* Co3Ni2Ru in P-3m1: SevenNet-l3i5 (machine-learned potential) B$_{0}$ 237 GPa
* MgZnHf$_{2}$O$_{6}$ in R3: GGA-PBEsol (remark: doubtful) hole effective mass m$_{h}$* harmonically averaged over directions 2.198 m0
* MgZn$_{3}$O$_{4}$ in P3m1, (0001) in-plane biaxial strain of -1.6%: PBEsol+D3 hole effective mass m$_{h}$* harmonically averaged over directions 0.685 m0, strain energy E$_{s}$ 4.155 meV atom⁻¹, avg. in-plane stress (+ = tension) -3.219 GPa
* TiCoPtRu in Pmmm: GGA-PBE E$_{form}$ -0.49 eV/atom
* Ge2SbScS5 in P3m1: vdW-DF-C09 hole effective mass m$_{h}$* harmonically averaged over directions 0.559 m0
* PtCd$_{2}$Zn in P4/mmm: GGA-PBEsol cell volume per atom 17.1 Å³/atom
* WMoSe$_{4}$, two-dimensional structure, biaxially strained in plane by +2%: GFN1-xTB (tight binding) strain energy E$_{s}$ 8.286 meV atom⁻¹, average in-plane stress (tensile positive) 2.014 N/m
* SnSe in Cmcm, ε_[100] = -0.5%, uniaxial: rVV10 softest optical mode frequency at q = 0 (negative if unstable) -56.66 cm-1
* Rb$_{5}$AuSe$_{3}$ in P-62m: PET-MAD-S 1.6 (machine-learned potential) elastic stiffness c11 25.56 GPa, elastic stiffness c12 19.50 GPa, elastic stiffness c13 -0.12 GPa, elastic stiffness c33 18.88 GPa, elastic stiffness c44 0.26 GPa
* ScGa$_{2}$AlO$_{6}$ in R3, 50% unlike-species pairs, R3 ordering: SevenNet-l3i5 (machine-learned potential) E − E(R3 order, 46% unlike pairs) -4.065 meV atom⁻¹
* ScSnSe$_{2}$I in I-4m2, ε_[001] = +2%, uniaxial: GGA-PBE softest optical mode frequency at q = 0 (negative if unstable) 16.12 cm-1
* CuAu-ordered Ga$_{2}$SbAs: SevenNet-0 (machine-learned potential) B$_{0}$ 46 GPa
* Pb$_{2}$GaSbO$_{6}$ in P4/mmm: GGA-PBE effective mass of electrons 0.21 m0
* rutile TiO2 in P42/mnm, -1.5% biaxial strain in the (100) plane: PET-OMat-S (machine-learned potential) cell volume per atom 10.6 Å³/atom [expt.: unstrained TiO2 (P42/mnm): volume = 10.41 Å³/atom (diffraction)]
* In$_{3}$Cu$_{5}$O$_{4}$ in Cm: SevenNet-0 (machine-learned potential) cell volume per atom 16.0 Å³/atom
* La$_{2}$NAs in P3m1: GGA-PBEsol cell volume per atom 28.3 Å³/atom
* GeCrTe$_{3}$ in R-3, (0001) in-plane biaxial strain of +2%: SevenNet-l3i5+D3(BJ) (machine-learned potential) strain energy E$_{s}$ 4.784 meV atom⁻¹, avg. in-plane stress (+ = tension) 1.376 GPa
* BaHfSb2 in I4/mmm: PET-OMat-S (machine-learned potential) cell volume per atom 32.3 Å³/atom
* trigonal K$_{2}$GeF$_{6}$, ε_[0001] = -1%, uniaxial: GGA-PBEsol softest optical mode frequency at q = 0 (negative if unstable) 80.99 cm-1, average ε$_{∞}$ 2.110, direction-averaged n(0) 1.453, birefringence (n$_{e}$ − n$_{o}$) -0.014 [expt.: unstrained K2GeF6 (P-3m1): refractive index = 1.381 (at 589 nm, least principal value)]
* CsSrCl$_{3}$ in Cm, [100] axis strained by +1.5%, remaining dimensions unchanged: PBE0@PBE calculated E$_{g}$ (direct) 7.315 eV
* Au$_{3}$In$_{2}$ in P-3m1, (0001) in-plane biaxial strain of +2.4%: GGA-PBE electronic DOS in a window of about ±0.2 eV centered on the Fermi energy 0.298 states/eV per atom, strain energy E$_{s}$ 10.77 meV atom⁻¹, avg. in-plane stress (+ = tension) 3.129 GPa
* GeSb2Se2Te2 in R-3m, +1.5% biaxial strain in the (0001) plane: r2SCAN+rVV10 electronic DOS in a window of about ±0.2 eV centered on the Fermi energy 0.113 states/eV per atom
* CdZn3S3Se in R3m, -0.5% uniaxial strain along [0001]: PET-OMat-S (machine-learned potential) cell volume per atom 22.4 Å³/atom
* Sr$_{2}$ScNbO$_{6}$ in P4/mmm: MACE-MPA-0 (machine-learned potential) cell volume per atom 13.8 Å³/atom